Calculated properties

HfLu₄N₆Zr [C2/m, no. 12]; SOGGA11 (remark: doubtful: it includes the strain energy of another functional's geometry); enthalpy of formation: -1.8 eV atom⁻¹
AlMoNi₂ [P4/mmm, no. 123]; hybrid DFT (HSE06); enthalpy of formation: -0.3 eV atom⁻¹
Al₃BP₄ [P4̄m2, no. 115]; DFT (r2SCAN); enthalpy of formation: -0.5 eV atom⁻¹
Au₂BaO₃SeSi [P1, no. 1]; SevenNet-0 (machine-learned potential); enthalpy of formation: -1.5 eV atom⁻¹
O₃PbTa [Pm3̄m, no. 221]; DFT (LDA); enthalpy of formation: -2.4 eV atom⁻¹
CuMg [Cmcm, no. 63]; MS0; enthalpy of formation: -0.1 eV atom⁻¹
CdMgP₄Si₂ [I4̄, no. 82]; DFT (LDA); enthalpy of formation: -0.3 eV atom⁻¹
H₃K₂Rb [Immm, no. 71]; DFT (LDA) (remark: doubtful: it includes the strain energy of another functional's geometry); enthalpy of formation: -0.2 eV atom⁻¹
Ba₂Cd₂OP₂ [I4/mmm, no. 139]; MACE-MPA-0 (machine-learned potential); enthalpy of formation: -0.9 eV atom⁻¹
Fe₂Mn [Cmcm, no. 63]; PET-OMat-S (machine-learned potential); enthalpy of formation: 0.0 eV atom⁻¹
Be₂HgTe₄Zn [P3m1, no. 156]; hybrid DFT (HSE06); enthalpy of formation: -0.4 eV atom⁻¹
Pt₂SSe₅Ta [P3m1, no. 156]; r2SCAN+D3(BJ); enthalpy of formation: -0.6 eV atom⁻¹
In₂O₆Zn₃ [R3m, no. 160]; SevenNet-l3i5 (machine-learned potential); enthalpy of formation: -1.4 eV atom⁻¹
GaNb₆Ti [Amm2, no. 38]; PET-OMat-S (machine-learned potential); enthalpy of formation: -0.1 eV atom⁻¹
CaCuY₂ [P4/mmm, no. 123]; DFT (r2SCAN); enthalpy of formation: -0.1 eV atom⁻¹
BiSbSeTe₂ [R3̄m, no. 166]; DFT (LDA) (remark: doubtful: it includes the strain energy of another functional's geometry); enthalpy of formation: -0.2 eV atom⁻¹
Co₂FeGa [P4/mmm, no. 123]; DFT (r2SCAN); enthalpy of formation: -0.2 eV atom⁻¹ [expt.: Co2FeGa (Fm-3m): formation enthalpy -103.2 kJ/mol, or -0.2674 eV/atom (powder, 298 K, high-temperature direct synthesis calorimetry)]
Pd₅ScSi [P4/mmm, no. 123]; DFT (PBEsol); enthalpy of formation: -0.9 eV atom⁻¹
Cu2GeO3 [Cc]; DFT (r2SCAN); enthalpy of formation: -1.0 eV atom⁻¹
PdPtSi [P4/nmm, no. 129]; vdW-DF-cx (remark: doubtful: it includes the strain energy of another functional's geometry); enthalpy of formation: -0.6 eV atom⁻¹
CuSiZn [F4̄3m, no. 216]; DFT (PBEsol); enthalpy of formation: 0.1 eV atom⁻¹
Pb₇S₂Se₂Te₃ [C2/m, no. 12]; DFT (r2SCAN); enthalpy of formation: -0.6 eV atom⁻¹
Mg2BN2Br [C2/c]; WC; enthalpy of formation: -1.3 eV atom⁻¹
Be3Hg5S6Se2 [P3m1]; DFT (PBEsol); enthalpy of formation: -0.4 eV atom⁻¹